According to HSE, the magnesium lead sulfide MgPb4S5 (R-3m, rhombohedral) (-1.5% [11-20] uniaxial strain) has a length of lattice vector c of 51.15 Å, a calculated density of 6.863 g/cm³, an average nearest-neighbor distance of 2.870 Å, a shortest Mg nearest-neighbour distance of 2.697 Å, a longest Mg bond length in the first coordination shell of 2.760 Å and a mean transverse strain ε_trans of 0.483 %.

According to rev-vdW-DF2, nitrogen (N) (P-1, triclinic) has a length of lattice vector c of 5.242 Å, a calculated density of 1.109 g/cm³, an average nearest-neighbor distance of 1.108 Å, a shortest N nearest-neighbour distance of 1.108 Å and a longest N bond length in the first coordination shell of 1.108 Å. In experiments on N2 (cubic, Pa-3), the density is 1.03 g/cm³ (20 K).

At the r²SCAN level, dinickel phosphide (Ni2P) (I4/mcm, tetragonal) (remark: doubtful) shows a length of lattice vector c of 5.440 Å.

At the GGA-PBEsol level, Sr2Cr3As2O2 (I4/mmm, tetragonal) (without spin polarization) (remark: doubtful) shows a length of lattice vector c of 19.48 Å. Experimentally, Sr2Cr3As2O2 (I4/mmm) has a = 4.007, c = 18.831 Å (300 K, neutron powder diffraction).

At the GGA-PBEsol level, intermetallic Au5In2Sn2 (P-3m1, trigonal) (pressurized to 2 GPa) (remark: doubtful) shows a length of lattice vector c of 11.61 Å and a longest Au bond length in the first coordination shell of 2.859 Å.

At the r2SCAN+D3(BJ) level, C4H5N3Se (P-1, triclinic) (remark: doubtful) shows a length of lattice vector c of 6.967 Å.

At the r²SCAN level, the titanium niobium carbide TiNb4C4 (I4/m, tetragonal) (-2% [110] uniaxial strain) shows a length of lattice vector c of 4.502 Å, a calculated density of 7.115 g/cm³, an average nearest-neighbor distance of 2.086 Å, a shortest C nearest-neighbour distance of 2.068 Å, a longest C bond length in the first coordination shell of 2.310 Å and a mean transverse strain ε_trans of 0.403 %.

At the GGA-PBEsol level, Zr2N2O (I4/mmm) (+3% biaxial strain in the (100) plane) shows a length of lattice vector c of 11.35 Å, a calculated density of 4.206 g/cm³, an average nearest-neighbor distance of 2.049 Å, a shortest N nearest-neighbour distance of 2.137 Å, a longest N bond length in the first coordination shell of 2.187 Å and a strain perpendicular to the (100) plane of -4.020 %.

At the GGA-PBEsol level, intermetallic Mn2Ni3 (R-3m, rhombohedral) ((10-10) biaxial strain, ε = -1.2%) shows a length of lattice vector c of 29.68 Å, a calculated density of 9.330 g/cm³, an average nearest-neighbor distance of 2.392 Å, a shortest Mn nearest-neighbour distance of 2.364 Å, a longest Mn bond length in the first coordination shell of 2.451 Å and a strain perpendicular to the (10-10) plane of 0.993 %.

At the GGA-PBEsol level, Mn5Fe2Co3 (P4/mmm) (+1% biaxial strain in the (100) plane) shows a length of lattice vector c of 14.14 Å, a calculated density of 8.503 g/cm³, an average nearest-neighbor distance of 2.421 Å, a shortest Fe nearest-neighbour distance of 2.411 Å, a longest Fe bond length in the first coordination shell of 2.417 Å and a strain perpendicular to the (100) plane of -1.157 %.

According to GGA-PBEsol, LiF2H (R-3m, rhombohedral) ((11-20) biaxial strain, ε = +4.5%) has a length of lattice vector c of 13.75 Å, a calculated density of 2.117 g/cm³, an average nearest-neighbor distance of 1.380 Å, a shortest F nearest-neighbour distance of 1.158 Å, a longest F bond length in the first coordination shell of 1.158 Å and a strain perpendicular to the (11-20) plane of -2.526 %. In the lab, unstrained LiF2H (CsCl2I type, R-3m) shows a = 3.003, c = 13.186 Å. In the lab, unstrained LiF2H (R-3m) shows a density of 2.22 g/cm³.

At the HSE level, CuZnHgBSe4 (I-4, tetragonal) (-1% [100] uniaxial strain) shows a length of lattice vector c of 10.60 Å, a calculated density of 6.474 g/cm³, an average nearest-neighbor distance of 2.241 Å, a shortest Se nearest-neighbour distance of 2.072 Å and a longest Se bond length in the first coordination shell of 2.072 Å.

At the r2SCAN+rVV10 level, C15Bi2O15W3 (P-1, triclinic) (pressurized to 0.5 GPa) (remark: doubtful: two programs disagree under rVV10) shows a length of lattice vector c of 16.67 Å. In experiments on C15Bi2O15W3 (P-1), a = 6.927, b = 10.853, c = 17.25 Å (X-ray diffraction, on the paper's own axes).

According to r²SCAN, the barium nickel oxide Ba3Ni2O6 (I4/mmm, tetragonal) ((100) biaxial strain, ε = -1.6%) has a length of lattice vector c of 21.24 Å, a calculated density of 6.424 g/cm³, an average nearest-neighbor distance of 2.139 Å, a shortest Ba nearest-neighbour distance of 2.668 Å, a longest Ba bond length in the first coordination shell of 2.818 Å and a strain perpendicular to the (100) plane of 1.619 %.

At the r²SCAN level, the hafnium vanadium carbide HfV2C2 (R-3m, rhombohedral) (+1.5% [11-20] uniaxial strain) shows a length of lattice vector c of 21.48 Å, a calculated density of 8.653 g/cm³, an average nearest-neighbor distance of 2.081 Å, a shortest V nearest-neighbour distance of 2.031 Å, a longest V bond length in the first coordination shell of 2.050 Å and a mean transverse strain ε_trans of -0.314 %.

According to HSE, Zn3Se2Te (I-4m2, tetragonal) (+1% [100] uniaxial strain) has a length of lattice vector c of 17.38 Å, a calculated density of 5.314 g/cm³, an average nearest-neighbor distance of 2.513 Å, a shortest Se nearest-neighbour distance of 2.488 Å, a longest Se bond length in the first coordination shell of 2.499 Å and a mean transverse strain ε_trans of -0.308 %.

At the r²SCAN level, the gold rhodium oxide AuRhO2 (P63/mmc, hexagonal) (remark: doubtful) shows a length of lattice vector c of 12.25 Å.

At the HSE level, K6AsBi (P-6m2) (-1% biaxial strain in the (10-10) plane) shows a length of lattice vector c of 10.54 Å, a calculated density of 2.616 g/cm³, an average nearest-neighbor distance of 3.423 Å, a shortest Bi nearest-neighbour distance of 3.461 Å, a longest Bi bond length in the first coordination shell of 3.991 Å and a strain perpendicular to the (10-10) plane of 0.721 %.

At the r²SCAN level, intermetallic TaNb3Mo3Al (R3, rhombohedral) ((11-20) biaxial strain, ε = +0.75%) shows a length of lattice vector c of 8.938 Å, a calculated density of 9.492 g/cm³, an average nearest-neighbor distance of 2.631 Å, a shortest Mo nearest-neighbour distance of 2.553 Å, a longest Mo bond length in the first coordination shell of 3.185 Å and a strain perpendicular to the (11-20) plane of -0.664 %.

According to GGA-PBEsol, intermetallic MoCrPt6 (P4/mmm, tetragonal) ((100) biaxial strain, ε = +3%) has a length of lattice vector c of 8.032 Å, a calculated density of 18.07 g/cm³, an average nearest-neighbor distance of 2.735 Å, a shortest Pt nearest-neighbour distance of 2.729 Å, a longest Pt bond length in the first coordination shell of 2.859 Å and a strain perpendicular to the (100) plane of -3.440 %.

According to GGA-PBEsol, Cr8Co (I4/mmm) (-1.2% uniaxial strain along [100]) has a length of lattice vector c of 2.827 Å, a calculated density of 7.930 g/cm³, an average nearest-neighbor distance of 2.413 Å, a shortest Cr nearest-neighbour distance of 2.397 Å, a longest Cr bond length in the first coordination shell of 2.450 Å and a mean transverse strain ε_trans of 0.349 %.

At the HSE level, AgZnSbO4 (I-4, tetragonal) (remark: doubtful: two programs disagree under PBEsol) shows a length of lattice vector c of 8.701 Å.

At the r²SCAN level, the zirconium tantalum carbide ZrTa2C3 (I4/mmm, tetragonal) (-2.4% [100] uniaxial strain) shows a length of lattice vector c of 13.64 Å, a calculated density of 11.72 g/cm³, an average nearest-neighbor distance of 2.236 Å, a shortest Ta nearest-neighbour distance of 2.226 Å, a longest Ta bond length in the first coordination shell of 2.272 Å and a mean transverse strain ε_trans of 0.561 %.

According to r²SCAN, theta-Al2Cu (-2.25% [100] uniaxial strain) has a length of lattice vector c of 4.845 Å, a calculated density of 4.558 g/cm³, an average nearest-neighbor distance of 2.500 Å, a shortest Cu nearest-neighbour distance of 2.423 Å, a longest Cu bond length in the first coordination shell of 2.545 Å and a mean transverse strain ε_trans of 0.690 %. As measured, unstrained Al2Cu (θ, I4/mcm) has a density of 4.36 g/cm³. As measured, unstrained Al2Cu (Al2Cu type (tI12), I4/mcm) has a = 6.063, c = 4.872 Å.

According to r²SCAN, the calcium lead bismuth oxide Ca2PbBiO6 (R3, rhombohedral) ((10-10) biaxial strain, ε = -1.5%) has a length of lattice vector c of 14.81 Å, a calculated density of 6.812 g/cm³, an average nearest-neighbor distance of 2.193 Å, a shortest Pb nearest-neighbour distance of 2.153 Å, a longest Pb bond length in the first coordination shell of 2.276 Å and a strain perpendicular to the (10-10) plane of 1.402 %.

At the HSE06+D3 level, the gallium yttrium nitride GaYN2 (P-3m1, trigonal) (remark: doubtful: two programs disagree under rev-vdW-DF2) shows a length of lattice vector c of 8.813 Å.

At the r²SCAN level, AuSbO2 (R-3m, rhombohedral) (remark: doubtful) shows a length of lattice vector c of 18.29 Å and an average nearest-neighbor distance of 2.099 Å.

At the r²SCAN level, Y2CuZn4Ga3 (P-4m2) (+1% biaxial strain in the (100) plane) shows a length of lattice vector c of 10.61 Å, a calculated density of 6.644 g/cm³, an average nearest-neighbor distance of 2.591 Å, a shortest Y nearest-neighbour distance of 3.129 Å, a longest Y bond length in the first coordination shell of 3.397 Å and a strain perpendicular to the (100) plane of -0.673 %.

At the r²SCAN level, GaAl4N2P3 (R3m) (-0.8% biaxial strain in the (10-10) plane) shows a length of lattice vector c of 43.82 Å, a calculated density of 3.070 g/cm³, an average nearest-neighbor distance of 2.093 Å, a shortest N nearest-neighbour distance of 1.859 Å, a longest N bond length in the first coordination shell of 2.154 Å and a strain perpendicular to the (10-10) plane of 0.625 %.

At the r²SCAN level, IrPdGe (P4/nmm) (+2% biaxial strain in the (100) plane) shows a length of lattice vector c of 6.373 Å, a calculated density of 12.81 g/cm³, an average nearest-neighbor distance of 2.424 Å, a shortest Ir nearest-neighbour distance of 2.466 Å, a longest Ir bond length in the first coordination shell of 3.161 Å and a strain perpendicular to the (100) plane of -2.406 %.

At the r²SCAN level, C13H11Br2N2Sb (Cm, monoclinic) (pressurized to 2 GPa) shows a length of lattice vector c of 5.322 Å, a calculated density of 2.463 g/cm³, an average nearest-neighbor distance of 1.281 Å, a shortest N nearest-neighbour distance of 1.328 Å and a longest N bond length in the first coordination shell of 1.352 Å. As measured, C13H11Br2N2Sb (Cm) has a = 7.781, b = 16.546, c = 5.573 Å (single crystal, 120 K, single-crystal X-ray diffraction, on the paper's own axes).

According to r²SCAN, intermetallic Sr2PtAuGa12 (I4/mmm, tetragonal) ((100) biaxial strain, ε = +2%) has a length of lattice vector c of 16.44 Å, a calculated density of 7.229 g/cm³, an average nearest-neighbor distance of 2.663 Å, a shortest Au nearest-neighbour distance of 2.676 Å, a longest Au bond length in the first coordination shell of 2.676 Å and a strain perpendicular to the (100) plane of -1.849 %.